First-principles data

At the r2SCAN+rVV10 level, rhombohedral Li2SbVO6 in R-3, No. 148 shows an average volume per atom of 10 A^3/atom. At the r²SCAN level, trigonal TaNb2N3 in P-3m1, No. 164 (at 2.5 GPa) shows an average volume per atom of 11 A^3/atom. At the PBE level, rhombohedral ordered AlP0.2As0.4Sb0.4 in R3m, No. 160 shows an average volume per atom of 26 A^3/atom. According to EAM (force field), monoclinic Ag2Cu3Al5 in C2/m, No. 12 (remark: doubtful: it relaxed to a cell whose proportions differ from the given one's by over 8%) has an average volume per atom of 17 A^3/atom. At the SevenNet-0 (machine-learned potential) level, orthorhombic W2SO9 in Cmmm, No. 65 shows an average volume per atom of 14 A^3/atom. According to PBEsol, Li3Pb in Fm-3m has an average volume per atom of 18 A^3/atom. Experiment gives it a volume of 18.69 Å³/atom (diffraction). According to PBEsol, orthorhombic In3NAs2 in Imm2, No. 44 ((001) plane strained biaxially by +1%) has an average volume per atom of 23 A^3/atom. At the PBE level, tetragonal CuAu2Sb2 in I4/mmm, No. 139 shows an average volume per atom of 22 A^3/atom. According to SevenNet-l3i5 (machine-learned potential), orthorhombic Sc5InN6 in Cmmm, No. 65 ((100) plane strained biaxially by -1%) has an average volume per atom of 12 A^3/atom. According to MACE-MPA-0 (machine-learned potential), InBa2NbO6 in P4/mmm (at 4.5 GPa) has an average volume per atom of 15 A^3/atom. At the PET-OMat-S (machine-learned potential) level, gray antimony (Sb) ((0001) plane strained biaxially by +2.4%) shows an average volume per atom of 33 A^3/atom. In the lab, unstrained Sb (R-3m) shows a volume of 29.99 Å³/atom (78 K, diffraction). According to PBE+D3(BJ), As2STe2 in R3m has an average volume per atom of 24 A^3/atom. According to EAM (force field), rhombohedral NiFe in R-3m, No. 166 ((0001) plane strained biaxially by +0.5%) has an average volume per atom of 11 A^3/atom. Experiment gives unstrained NiFe (P4/mmm) a volume of 11.49 Å³/atom (diffraction). At the PBEsol level, trigonal In5GaN6 in P3m1, No. 156 shows an average volume per atom of 15 A^3/atom. According to PET-OMat-S (machine-learned potential), cubic NiV2 in Fm-3m, No. 225 has an average volume per atom of 15 A^3/atom. According to PBE+D3(BJ), cristobalite-type BAsO4 in I-4 (+3% biaxial strain in the (001) plane) has an average volume per atom of 12 A^3/atom. Experimentally, unstrained BAsO4 (I-4) has a volume of 11.26 Å³/atom (diffraction). According to PET-OMat-S (machine-learned potential), rhombohedral ordered InP0.25As0.5Sb0.25 in R3m, No. 160 ((0001) plane strained biaxially by -2.25%) has an average volume per atom of 30 A^3/atom. According to PBE+U, monoclinic Ca2V3O8 in C2/m, No. 12 has an average volume per atom of 13 A^3/atom. At the SevenNet-0 (machine-learned potential) level, orthorhombic La2BiAl3O9 in Cmmm, No. 65 shows an average volume per atom of 11 A^3/atom. According to PET-MAD-S 1.6 (machine-learned potential), Al2S3 in R-3c (+1.5% biaxial strain in the (0001) plane) has an average volume per atom of 18 A^3/atom. At the PBE level, hexagonal Hf3Ge2 in P63/mmc, No. 194 shows an average volume per atom of 23 A^3/atom. According to revPBE, tetragonal ordered SrTi0.5Hf0.5O3 in P4/mmm, No. 123 has an average volume per atom of 13 A^3/atom. According to LDA, BaSrZr2O6 in P4/mmm has an average volume per atom of 14 A^3/atom. According to PBEsol, Hf2ZrTiO8 in C222 (+4.5% biaxial strain in the (001) plane) has an average volume per atom of 14 A^3/atom.